Computed values

According to GFN1-xTB (tight binding), trigonal SiGe7 (space group No. 156) has a volume per atom of 24.0 Å^3/atom.
At the r²SCAN level, monoclinic BaAg2SiTe3Se (space group No. 8) shows a volume per atom of 30.9 Å^3/atom.
At the PBEsol level, BaCd5 (space group P6/mmm) shows a Voigt–Reuss–Hill shear modulus of 22.47 GPa, an E_VRH of 58.21 GPa, an elastic modulus C11 of 68.81 GPa, an elastic modulus C12 of 32.31 GPa, an elastic modulus C13 of 33.27 GPa and an elastic modulus C33 of 96.98 GPa.
According to HSE06+D3(BJ), 1T-TaSe2 (space group No. 164) (+1.6% [11-20] uniaxial strain) has a calculated band gap Eg of 0.00 eV. Experiment gives unstrained TaSe2 (P63/mmc) a band gap of 0 eV (a metal, no gap).
At the r²SCAN level, monoclinic LaLuY2O6 (space group No. 6) (-0.5% [100] uniaxial strain) shows a longest center-to-vertex distance in the Y coordination polyhedron of 2.548 angstrom and an average transverse strain of 0.131 %.
At the PBEsol level, MoIr5 (space group Cmmm) (at 12 GPa) (remark: without LO-TO splitting) shows a top zone-centre optical mode of 246 1/cm.
At the PBEsol level, orthorhombic Rb2ZnO2 (space group No. 72) shows an εs of 13.4.
According to PBEsol+D3(BJ), zincblende AlN (+4.5% [001] uniaxial strain) has a volume per atom of 10.5 Å^3/atom. In the lab, unstrained AlN (P63mc) shows a volume of 10.43 Å³/atom (diffraction).
According to r²SCAN, orthorhombic AgCu5Sn2 (space group No. 38) has a volume per atom of 14.9 Å^3/atom.
According to r²SCAN, ScYO3 (space group R-3) has a softest optical mode frequency at q = 0 (negative if unstable) of 168.2 1/cm, a lattice thermal conductivity (κxx + κyy + κzz)/3 at 300 K of 9.670 W m-1 K-1, a κph(300 K) perpendicular to the c axis of 9.683 W m-1 K-1, a lattice thermal conductivity κL along c at 300 K of 9.644 W m-1 K-1 and a Tr(κL)/3 at 300 K with zero isotopic mass variance of 9.672 W m-1 K-1. When ScYO3 (cubic sesquioxide, Ia-3) is measured, the thermal conductivity is 4.1 W/(m K) (single crystal, undoped).
At the HSE06 level, orthorhombic Zr3Ge3Ta2C2 (space group No. 69) shows a calculated band gap Eg of 0.00 eV.
According to r²SCAN, monoclinic VNbW2C2 (space group No. 6) has a near-Fermi-level density of states (DOS, window half-width ≈ 0.2 eV) of 0.428 states/eV per atom, an intraband plasma frequency ωp (isotropic average) of 5.297 eV and a (ρλ)_avg over directions of 10.30 10⁻¹⁶ Ω m².
According to PET-OMat-S (machine-learned potential), tetragonal NbMoCu2Al4 (space group No. 115) has a formation enthalpy of -0.17 eV per atom.
According to HSE06, triclinic LaSeO3F (space group No. 2) (-3% [001] uniaxial strain) has a calculated band gap Eg of 6.02 eV.
At the rev-vdW-DF2 level, moncheite (PtTe2) ((0001) in-plane biaxial strain of -1.6%) (remark: without LO-TO splitting) shows a top zone-centre optical mode of 171 1/cm.
At the revPBE0 level, ZnSe (+2% biaxial strain parallel to (110), zero out-of-plane strain) shows a calculated band gap Eg of 2.92 eV. Measurements on unstrained ZnSe (cubic, F-43m) find a band gap of 2.67 eV (300 K).
At the PBEsol level, monoclinic ScInN2 (space group No. 12) shows a calculated direct gap Eg,dir of 1.450 eV.
At the HSE06 level, kesterite Cu2CdGeS4 (space group No. 82) shows a volume per atom of 20.2 Å^3/atom. In the lab, Cu2CdGeS4 (Pmn21) shows a volume of 19.85 Å³/atom (diffraction).
According to r²SCAN, tetragonal BeO (space group No. 136) ((001) in-plane biaxial strain of -1.2%) has an E(ε) − E(0) of 3.044 meV atom⁻¹ and an average in-plane stress (tensile positive) of -5.230 GPa.
At the PET-OMat-S (machine-learned potential) level, tetragonal ScRhPt2 (space group No. 123) shows a softest optical mode frequency at q = 0 (negative if unstable) of 117.2 1/cm.
According to AM05, Al4P3Sb (space group Amm2) has a calculated band gap Eg of 0.34 eV.
At the HSE06+BSE level, monoclinic BaTa2O6 (space group No. 12) shows an Eb^exc of the direct-exciton ground state of 1.030 eV and a refractive index at 589 nm including excitonic effects of 2.035.
At the r2SCAN+D3(BJ)-ATM level, RbTaF6 (space group Fm-3m) (+2% uniaxial strain along [001]) (remark: without LO-TO splitting) shows a top zone-centre optical mode of 692 1/cm.
According to r²SCAN, monoclinic Cd4SSe3 (space group No. 6) ((001) in-plane biaxial strain of +0.8%) has an E(ε) − E(0) of 0.802 meV atom⁻¹ and an average in-plane stress (tensile positive) of 0.572 GPa.